DFT results

Ta2HfSi6 (C222, no. 21) by PET-OMAD-S (machine-learned potential) => average volume per atom 14.8 Å³/atom
LuLaRu6Si4 (P6/mmm, no. 191), under biaxial strain of -2% in the (0001) plane by DFT-r2SCAN => lattice parameter a 5.462 Å, unit-cell parameter c 7.350 Å, density 9.030 g/cm^3, mean nearest-neighbour distance 2.535 Å, shortest Si nearest-neighbour distance 2.404 Å, longest Si–neighbour distance in the first coordination sphere 2.439 Å
ZrWSe4 (P4/mmm, no. 123) by PET-OMat-S (machine-learned potential) => ΔE_f -0.39 eV atom⁻¹
Sb4Te3Se3 (Cm), -2.25% biaxial strain in the (001) plane, other dimensions held by DFT (LDA) => mean nearest-neighbour distance 2.854 Å, shortest Te nearest-neighbour distance 2.931 Å, longest Te–neighbour distance in the first coordination sphere 3.326 Å
Ba3PbF8 (Pm-3m, no. 221) by rSCAN => calculated minimum direct band gap 6.112 eV
YAlInN3 (P3m1, no. 156) by PET-MAD-S 1.6 (machine-learned potential) => average volume per atom 11.8 Å³/atom
MgAg2SiTe4 (I-4, no. 82) by DFT (LDA) (remark: doubtful: it includes the strain energy of another functional's geometry) => ΔE_f -0.21 eV atom⁻¹
Mo2Se3Te (P3m1), -1.5% uniaxial strain along [0001] by GW (G0W0 from PBE) => calculated minimum direct band gap 1.420 eV; vs lab value: Mo2Se3Te (alloy, P63/mmc): optical gap 1.42 eV (1 layer, photoluminescence peak)
Ti4CdAlC2 (P-6m2, no. 187), under biaxial strain of -0.8% in the (10-10) plane by PET-OMAD-S (machine-learned potential) => E_strained − E_unstrained 1.524 meV per atom, average in-plane stress (tensile positive) -2.168 GPa
ScAlN2 (P4/mmm, no. 123) by DFT-PBE => bulk modulus 213 GPa
WS2 (tungsten disulfide), two-dimensional crystal, uniaxially strained in-plane by +0.8%, normal to a shortest lattice vector by DFT-PBE => E_strained − E_unstrained 0.753 meV per atom, 2D uniaxial stress σ (positive in tension) 1.084 N/m
In2GaAlO6 (Cm), -3% uniaxial strain along [010], other dimensions held by MACE-MPA-0+D3(BJ) (machine-learned potential) => E_strained − E_unstrained 9.208 meV per atom, σ_uniaxial (tensile > 0) -8.725 GPa
c-zirconia, pressurized to 2 GPa by DFT-PBEsol => lowest q = 0 optical phonon frequency ν_opt (minus sign if imaginary) 256.3 1/cm
Pb4SSeTe2 (C2/m, no. 12), +0.75% [100] uniaxial strain by DFT (LDA) => calculated minimum direct band gap 0.330 eV
InGaS2, two-dimensional crystal, strained -1% along both in-plane axes by DFT-r2SCAN => E_strained − E_unstrained 2.280 meV per atom, mean normal membrane stress (tension positive) -1.040 N/m
InSe (indium monoselenide), two-dimensional crystal, uniaxially strained in-plane by -1.6%, normal to a shortest lattice vector by HSE06@PBE => valence band maximum below the vacuum level 6.39 eV